Simulation summary

## cubic TiHfPb$_2$O$_6$ (space group Fm$\bar{3}$m, #225)
DFT (r2SCAN) results
formation energy per atom: -2.63 eV per atom

## orthorhombic Ni$_2$PI (space group Pmn2$_1$, #31)
SCAN results
remark: doubtful: it includes the strain energy of another functional's geometry
formation energy per atom: -0.14 eV per atom

## tetragonal SnTaBa$_2$O$_6$ (space group P4/mmm, #123)
SevenNet-l3i5 (machine-learned potential) results
formation energy per atom: -2.55 eV per atom

## tetragonal Al$_3$As$_2$Sb (space group I$\bar{4}$m2, #119)
PET-OMAD-S (machine-learned potential) results
formation energy per atom: -0.30 eV per atom

## monoclinic ordered PtGe$_{0.25}$Si$_{0.75}$ (space group Pm, #6)
SevenNet-0 (machine-learned potential) results
formation energy per atom: -0.64 eV per atom

## trigonal GeC$_5$ (space group P3m1, #156)
DFT (PBEsol) results
formation energy per atom: 0.74 eV per atom

## spinel Al$_2$CdO$_4$ (space group Fd$\bar{3}$m, #227)
SevenNet-0 (machine-learned potential) results
formation energy per atom: -2.46 eV per atom
observed: formation enthalpy -1917 kJ/mol (298 K, Kubaschewski's thermochemical tables)

## trigonal SnHfSO (space group P3m1, #156)
SevenNet-0 (machine-learned potential) results
remark: doubtful: it relaxed to a cell whose proportions differ from the given one's by over 8%
formation energy per atom: -1.58 eV per atom

## NaPt2S3 (space group R-3m)
MACE-MPA-0 (machine-learned potential) results
formation energy per atom: -0.62 eV per atom

## tetragonal Al$_{11}$W$_2$Ti$_3$ (space group P4mm, #99)
DFT (r2SCAN) results
remark: doubtful: it includes the strain energy of another functional's geometry
formation energy per atom: -0.32 eV per atom

## monoclinic SnTiSr$_2$O$_6$ (space group C2/m, #12)
MACE-MPA-0 (machine-learned potential) results
formation energy per atom: -2.84 eV per atom

## SbAsP2Cl2 (space group P-6m2)
PBE+D3(BJ) results
formation energy per atom: 0.12 eV per atom

## ZnB4Sn (space group Pmmm)
DFT (PBEsol) results
formation energy per atom: 0.48 eV per atom

## trigonal B$_6$NP$_3$Sb$_2$ (space group P3m1, #156)
SCAN results
remark: doubtful: it includes the strain energy of another functional's geometry
formation energy per atom: 0.15 eV per atom

## monoclinic ScGaO$_3$ (space group C2/m, #12)
MACE-MPA-0+D3(BJ) (machine-learned potential) results
formation energy per atom: -2.86 eV per atom

## monoclinic Pb$_3$C$_2$Ge (space group Cm, #8)
DFT (r2SCAN) results
formation energy per atom: 1.13 eV per atom